First-principles data

Compound & Space group & Functional & Volume [Å³/atom] & experiment \\
\hline
BiInTe & Pnma, no. 62 & DFT-r2SCAN & 36.2 & - \\
SrPd₂Zn₂ & I4/mmm, no. 139 & DFT-r2SCAN & 19.9 & - \\
La₄AuCl₃ & R3̄m, no. 166 & r2SCAN+rVV10 & 26.2 & - \\
Cu₂HgSiSe₃S & Cm, no. 8 & DFT-r2SCAN & 21.6 & - \\
gadolinium stannate & Fd3̄m, no. 227 & DFT-r2SCAN & 13.1 & - \\
scandium orthoaluminate perovskite & - & DFT-r2SCAN & 9.3 & volume = 9.30 Å³/atom (293 K, diffraction) \\
ordered SrSe₀.₅S₀.₅ & R3̄m, no. 166 & r2SCAN+rVV10 & 28.8 & - \\
ReGa₂₆As₂₇ & F4̄3m, no. 216 & DFT-r2SCAN & 22.7 & - \\
ordered Hf₀.₂₅Ti₀.₇₅O₂ & P1̄, no. 2 & DFT-r2SCAN & 10.2 & - \\
RuSi15C16 & I-43m & DFT-r2SCAN & 10.5 & - \\
NaTc₃Sb₂ & C2/m, no. 12 & DFT-r2SCAN & 21.2 & - \\
CuPt-ordered Ga₀.₅Al₀.₅As & R3m, no. 160 & DFT-PBEsol & 22.8 & - \\
Cu₂ZnGeTe₂S₂ & C2, no. 5 & r2SCAN+rVV10 & 22.2 & - \\
Ca₁₂Bi₇ScGe₁₂O₄₈ & R3̄, no. 148 & r2SCANh & 13.4 & - \\
La₂Fe₂P₂N & C2/m, no. 12 & DFT-r2SCAN & 17.5 & - \\
Sb2TeSe2 & R3m & optB86b-vdW & 28.9 & volume = 28.79 Å³/atom (diffraction) \\
Ca₁₆SnV₁₅O₄₈ & P1̄, no. 2 & r2SCAN+U & 10.9 & - \\
Ca₂GaTaO₆ & P2₁/m, no. 11 & DFT-r2SCAN & 11.6 & - \\
MgGa₂GeN₄ & I4̄2m, no. 121 & DFT (LDA) & 11.2 & - \\
LaCuTeS & P2₁/c, no. 14 & DFT-r2SCAN & 23.8 & volume = 23.46 Å³/atom (153 K, diffraction) \\
sodium metagallate & R3̄m, no. 166 & DFT-HSE06 & 10.2 & NaGaO2 (Pna21): volume = 13.12 Å³/atom (diffraction) \\
inverse perovskite Ti₃InC & - & DFT-r2SCAN & 15.2 & - \\
Sr₃Al₂As₄ & C2/c, no. 15 & DFT-r2SCAN & 27.0 & - \\
Nb₃AlC₂ & P6₃/mmc, no. 194 & DFT (LDA) & 13.0 & - \\
LiAg₇Cr₈Zr₈S₃₂ & Fmm2, no. 42 & DFT-r2SCAN & 20.5 & - \\
EuGe2-type calcium disilicide & - & DFT-r2SCAN & 21.4 & volume = 22.25 Å³/atom (diffraction) \\
Y₂C₂Te & C2/c, no. 15 & r2SCAN+rVV10 & 20.0 & - \\
ordered In₀.₂₅Ga₀.₇₅Se & P6₃mc, no. 186 & DFT-r2SCAN & 26.9 & - \\
K₂CrO₃ & Cmc2₁, no. 36 & DFT-r2SCAN & 18.1 & - \\
SrLaAl₃O₇ & Cmm2, no. 35 & DFT-r2SCAN & 13.6 & - \\
Sr4SnAs4 & P-43n & r2SCAN+rVV10 & 30.6 & - \\
SbAs₃Se₆ & P1̄, no. 2 & r2SCAN+rVV10 & 26.9 & - \\